First-principles data

[SevenNet-0 (machine-learned potential)] NiAuSn8 in C222: volume = 24.8 Å³ per atom
[BLYP] NaMgP in P63mc: volume = 26.4 Å³ per atom
[r2SCAN] KMgBiH6 in P3m1: volume = 16.1 Å³ per atom
[PBEsol] polar orthorhombic hafnium dioxide in Pca2_1, +1.5% biaxial strain parallel to (001): volume = 11.1 Å³ per atom; vs experiment: unstrained HfO2 (P21/c): volume 11.53 Å³/atom (diffraction)
[PET-OMat-S (machine-learned potential)] Y6ScInN8 in P2/m, +0.5% biaxial strain parallel to (001): volume = 14.2 Å³ per atom
[PBEsol] Ta2WMoC4 in Amm2: volume = 10.8 Å³ per atom
[PBEsol] InBAlAs3 in Cm: volume = 20.9 Å³ per atom
[MACE-MPA-0 (machine-learned potential)] B-Ta2O5 in C2/c: volume = 12.4 Å³ per atom; vs experiment: Ta2O5 (Pmmm): volume 12.73 Å³/atom (diffraction)
[PBE] rock-salt hafnium mononitride: volume = 11.8 Å³ per atom; vs experiment: volume 11.53 Å³/atom (diffraction)
[PBEsol] La2ScRuO6 in P4/mmm: volume = 12.5 Å³ per atom
[PBE+D3(BJ)] As3Se2S in P-3m1: volume = 20.1 Å³ per atom
[LDA] rock-salt indium(III) nitride: volume = 12.3 Å³ per atom; vs experiment: InN (P63mc): volume 15.39 Å³/atom (diffraction)
[r2SCAN] ordered Sn0.5Ge0.25Si0.25 in Pm: volume = 27.9 Å³ per atom
[PBE] B1 calcium monotelluride: volume = 32.6 Å³ per atom; vs experiment: volume 31.93 Å³/atom (diffraction)
[MACE-MPA-0 (machine-learned potential)] Ge2Sc2Se2Te3 in Cm: volume = 27.7 Å³ per atom
[PBE] disodium oxide in Fm-3m, +2.4% biaxial strain parallel to (110): volume = 15.2 Å³ per atom; vs experiment: unstrained Na2O (Fm-3m): volume 14.25 Å³/atom (diffraction)